First-principles data

We ran r²SCAN on gold germanide (Au3Ge) (space group Pm-3m, No. 221) and found that its cell volume per atom is 17.8 Å³/atom.
We ran HSE on the Ti-Nb-Ga compound TiNb2Ga (space group P4_2/mmc, No. 131) and found that its cell volume per atom is 16.7 Å³/atom.
We ran PET-MAD-S 1.6 (machine-learned potential) on ordered In0.75Ga0.25N (space group I-42m, No. 121) ((001) in-plane biaxial strain of +1%) and found that its cell volume per atom is 14.5 Å³/atom.
We ran r²SCAN-L on aluminum vanadium oxide (AlVO4) (space group F-43m, No. 216) ((001) in-plane biaxial strain of -2%) and found that its cell volume per atom is 20.8 Å³/atom.
Measurements on MgS (Fm-3m) find a volume of 17.61 Å³/atom (diffraction). When MgS (space group P63mc) is calculated with OFR2, the cell volume per atom is 22.2 Å³/atom.
We ran HSE on the Mo-Pt compound MoPt (space group P4/mmm, No. 123) and found that its cell volume per atom is 14.9 Å³/atom.
When Sc6NiRu2Ir3 (space group C2/m) is calculated with mBEEF, the cell volume per atom is 16.3 Å³/atom.
We ran PET-OMat-S (machine-learned potential) on Na4Cd2S2TeSe (space group Cm, No. 8) and found that its cell volume per atom is 25.9 Å³/atom.
When scandium aluminum gallium nitride (Sc3Al2GaN6) (space group P3m1, No. 156) is calculated with GGA-PBEsol, the cell volume per atom is 12.4 Å³/atom.
Experimentally, unstrained TiO2 (Pbca) has a volume of 10.72 Å³/atom (diffraction). We ran GGA-PBEsol on brookite TiO2 (uniaxially strained by -1.6% along [001]) and found that its cell volume per atom is 10.6 Å³/atom.
In the lab, KAlSiO4 (P63) shows a volume of 14.32 Å³/atom (diffraction). We ran SCAN+rVV10 on KAlSiO4 (space group I-4, No. 82) and found that its cell volume per atom is 15.2 Å³/atom.
We ran r²SCAN+D3(BJ)-ATM on tantalum rhodium silicide (Ta2RhSi2) (space group P4/mbm, No. 127) and found that its cell volume per atom is 14.6 Å³/atom.
As measured, CuSbS2 (Pnma) at ambient pressure has a volume of 20.70 Å³/atom (diffraction). When chalcostibite CuSbS2 (at p = 2 GPa) is calculated with BEEF-vdW, the cell volume per atom is 21.1 Å³/atom.
When the Ir-Pd-Cu-Al compound IrPdCuAl (space group F-43m, No. 216) (uniaxially strained by +0.5% along [110]) is calculated with HSE, the cell volume per atom is 13.3 Å³/atom.
When the Y-Ni-Sn compound YNi4Sn (space group Cmmm, No. 65) is calculated with PET-OMat-S (machine-learned potential), the cell volume per atom is 15.2 Å³/atom.
When the Mo-Ru-Ni compound Mo2RuNi (space group Pmm2, No. 25) is calculated with BLYP, the cell volume per atom is 14.7 Å³/atom.
We ran SevenNet-0 (machine-learned potential) on lanthanum yttrium titanium oxide (LaY2TiO) (space group P4/mmm, No. 123) and found that its cell volume per atom is 24.6 Å³/atom.
When BaSrCuGe (space group R3m) is calculated with GGA-PBEsol, the cell volume per atom is 33.7 Å³/atom.
When nickel copper nitride (Ni3CuN) (space group Pm-3m, No. 221) is calculated with SOGGA11, the cell volume per atom is 10.7 Å³/atom.
Measurements on CuInTe2 (I-42d) find a volume of 29.33 Å³/atom (diffraction). We ran r²SCAN on CuAu-ordered CuInTe2 and found that its cell volume per atom is 30.3 Å³/atom.
We ran PET-OMAD-S (machine-learned potential) on barium tin telluride (BaSn3Te4) (space group Pm-3m, No. 221) and found that its cell volume per atom is 34.4 Å³/atom.
When ordered In0.6Al0.4P (space group I-4m2, No. 119) ((001) in-plane biaxial strain of +2%) is calculated with PET-OMat-S (machine-learned potential), the cell volume per atom is 24.4 Å³/atom.
We ran GGA-PBEsol on tantalum niobium ruthenium nitride (TaNb2RuN4) (space group P3m1, No. 156) and found that its cell volume per atom is 10.6 Å³/atom.
We ran GGA-PBEsol on hafnium zirconium silicide (HfZrSi) (space group Ima2, No. 46) and found that its cell volume per atom is 18.5 Å³/atom.
We ran GGA-PBEsol on In4P2AsSb (space group R3m, No. 160) and found that its cell volume per atom is 28.3 Å³/atom.
We ran r²SCAN on CaMg2Cd3 (space group P4/mmm) and found that its cell volume per atom is 23.0 Å³/atom.
When Ge2STe (space group Cm) (-0.5% biaxial strain in the (001) plane) is calculated with WC, the cell volume per atom is 22.6 Å³/atom.
We ran Stillinger-Weber (force field) on Cd2HgS2Te (space group Imm2, No. 44) and found that its cell volume per atom is 27.5 Å³/atom.
When the Co-Pd compound Co4Pd5 (space group I4/mmm, No. 139) is calculated with r²SCAN, the cell volume per atom is 13.4 Å³/atom.
When barium palladium hydride (Ba2PdH4) (space group I4/mmm, No. 139) is calculated with r²SCAN0+SOC, the cell volume per atom is 17.9 Å³/atom.
We ran rVV10 on In2N (space group R-3m) and found that its cell volume per atom is 18.6 Å³/atom.
When lanthanum gallium oxide (La3GaO) (space group Pm-3m, No. 221) is calculated with r²SCAN, the cell volume per atom is 25.1 Å³/atom.